| Crystal | Symmetry | Case | Functional | Remark | Calculated Eg [eV] | experimental value |
|---|---|---|---|---|---|---|
| SnSi4Ge5 | Cm | under uniaxial strain of +1.5% in the [001] direction | DFT (LDA) | - | 0.27 | - |
| Ba3P4 | Fdd2 | cell parameters taken from Sr3P4 | DFT-PBEsol | doubtful: the gap is so narrow that the bands may be crossed or inverted | 0.03 | - |
| t-ZrO2 | - | - | HSE03 | - | 5.45 | band gap = 5.8 eV (tetragonal) |
| MnMg5Se2Te4 | Cm | cell parameters taken from Cd5MnSe2Te4 | DFT-PBE | - | 1.72 | - |
| LuScGa6N8 | C2/m | - | PW91 | - | 0.00 | - |
| IrTiHf2Si4 | Pm | under uniaxial strain of -2.25% in the [010] direction | rSCAN | - | 0.00 | - |
| Ga2PAs | Pmn21 | -1% biaxial strain in the (001) plane | HSE06@PBE | doubtful: the k-points may have missed a band edge, or a crossing of bands | 1.95 | unstrained Ga2PAs (alloy, F-43m): band gap = 2.0 eV (300 K) |
| Pt3Mn | P4/mmm | cell parameters taken from MnZn3 | DFT-PBE | - | 0.00 | - |
| Zn2Pb2SeTe3 | R3m | - | hybrid DFT (HSE06) | - | 1.25 | - |
| Zn5Se2Te3 | Cm | - | r²SCAN0 | - | 2.81 | - |
| CSi2O6 | C2 | - | HSE06@PBE | - | 8.44 | - |
| SrAu5 | P6/mmm | +0.75% uniaxial strain along [0001] | DFT (LDA) | - | 0.00 | - |